Computed values

At the SevenNet-0 (machine-learned potential) level, GeHfN₂O (space group #107) shows a C44 of 20.54 GPa and a polycrystalline Poisson's ratio ν (Hill average) of 0.372.
According to PBEsol, Br₂Cl₄Cs₂Ti (space group #12) (with the lattice vectors of Cs₂HfCl₄Br₂) has a lowest ω_opt(Γ) (< 0 if imaginary) of 32.02 cm^-1, a mean high-frequency relative permittivity of 3.540 and a mean long-wavelength refractive index of 1.881.
According to PBEsol, HgIn₄P₄Se (space group #160) has a lowest ω_opt(Γ) (< 0 if imaginary) of 22.44 cm^-1.
At the HISS+SOC level, SrLaAgSeTe2 (space group Cmcm) shows a calculated min. direct gap of 2.080 eV and a reciprocal of the direction-averaged inverse hole effective mass of 0.410 m0.
According to HSE06, Hf2TiRh9 (space group P-3m1) has a lowest ω_opt(Γ) (< 0 if imaginary) of 93.47 cm^-1.
According to TPSS, MgPt₂Ga intermetallic (space group #139) has a volume per atom of 15.1 Å3/atom.
At the AK13 level, InGa₆P₇ (indium gallium phosphide) (space group #160) ((0001) plane strained biaxially by +1%) shows a calculated band gap of 1.95 eV.
At the PBEsol level, Zn₃Ge₅ (zinc germanide) (space group #166) (remark: without LO-TO splitting) shows an ω_max(Γ) of 200 cm^-1.
According to PET-OMAD-S (machine-learned potential), Sr2PtH4 (space group I4/mmm) has a ΔEf of -0.63 eV per atom.
At the r2SCAN level, LiMoCl6 (space group R-3) shows a net spin moment of 0.12 μB per atom.
At the r2SCAN+D3(BJ)-ATM level, Se₂Si (space group #182) (remark: without LO-TO splitting) shows an ω_max(Γ) of 448 cm^-1. Experimentally, Se2Si (bulk chain structure of edge-sharing tetrahedra, Ibam) has a highest zone-centre phonon of 515 cm⁻¹ (Raman).
At the HSE06 level, GeSi₃ (space group #10) ((010) plane strained biaxially by -1.5%) shows a lowest ω_opt(Γ) (< 0 if imaginary) of 80.14 cm^-1.
At the PET-OMat-S (machine-learned potential) level, SSeSn₄Te₂ (space group #160) ((112̄0) plane strained biaxially by +1.2%) shows a lowest ω_opt(Γ) (< 0 if imaginary) of 24.30 cm^-1.
According to r2SCAN, Ti4V2CN5 (space group P3m1) has a ΔEf of -1.43 eV per atom.
At the PBEsol level, CaZrBi₂ intermetallic (space group #166) shows a K0 of 54 GPa.
According to MACE-MPA-0 (machine-learned potential), ZrFe₂Ga intermetallic (space group #225) has a K0 of 135 GPa.
At the PBEsol level, CaZnSe₂ (calcium zinc selenide) (space group #166) shows a reciprocal of the direction-averaged inverse hole effective mass of 0.323 m0, an isotropic shear modulus μ (Hill approximation) of 22.81 GPa, a Young's modulus (Voigt–Reuss–Hill average) of 61.22 GPa, a C11 of 97.45 GPa and a C12 of 53.69 GPa.
At the PBEsol level, SrCuIn (space group C2/m) shows a lowest ω_opt(Γ) (< 0 if imaginary) of 70.34 cm^-1, an electron-phonon mass enhancement parameter λ of 0.447 and an electron MFP at 300 K of 5.765 nm.
According to PBEsol, Sr₂MgAs₂ (strontium magnesium arsenide) (space group #36) has a Γ-point frequency of the computational cell's topmost phonon branch of 281.6 cm^-1.
According to GLLB-SC, CN (space group Pnnm) (+1% biaxial strain in the (010) plane) has a calculated band gap of 5.24 eV.
According to PBEsol, Ga₂Al₃P₅ (gallium aluminum phosphide) (space group #160) has a ΔEf of -0.51 eV per atom.
According to PBEsol, SrAlZn₂Si₂ (strontium aluminum zinc silicide) (space group #164) has a ΔEf of -0.18 eV per atom.
According to PBEsol, chalcopyrite AgInSe2 (space group I-42d) (+1.5% biaxial strain in the (110) plane) (remark: without LO-TO splitting) has an ω_max(Γ) of 199 cm^-1. Experiment gives unstrained AgInSe2 (I-42d) a highest zone-centre phonon of 219 cm⁻¹ (single crystal, polarised far-infrared reflectivity at room temperature).
According to PET-OMAD-S (machine-learned potential), SeSn₃Te₂ (space group #164) has a ΔEf of -0.34 eV per atom.
According to PET-OMAD-S (machine-learned potential), O₂Se (space group #43) (remark: without LO-TO splitting) has an ω_max(Γ) of 815 cm^-1.
At the HSE06 level, Rh2InSn (space group P4/mmm) (remark: without LO-TO splitting) shows an ω_max(Γ) of 201 cm^-1.
According to HSE06, ZnZr6Sn (space group P-6m2) has a calculated band gap of 0.00 eV.
According to r2SCAN, HgZn₇Te₈ (mercury zinc telluride) (space group #156) has a reciprocal of the direction-averaged inverse hole effective mass of 0.302 m0.
At the GAM level, Ag₅Au intermetallic (space group #47) shows a volume per atom of 19.2 Å3/atom.
According to PBEsol, CuPb2As3 (space group Cc) (-1.5% biaxial strain in the (010) plane) has a density of states within about 0.4 eV of the Fermi energy of 0.260 states/eV per atom, a ΔE vs. the undeformed cell of 3.535 meV atom⁻¹ and a mean in-plane stress σ∥ (positive = tensile) of -1.404 GPa.
According to PBEsol, Ga₂S₂Se (space group #9) ((001) plane strained biaxially by -1%) has a ΔE vs. the undeformed cell of 0.943 meV atom⁻¹ and a mean in-plane stress σ∥ (positive = tensile) of -0.696 GPa.
At the rev-vdW-DF2 level, HfO2 (space group P42/nmc) (+1.2% biaxial strain in the (100) plane) shows a volume per atom of 11.2 Å3/atom. Experimentally, unstrained HfO2 (P21/c) has a volume of 11.53 Å³/atom (diffraction).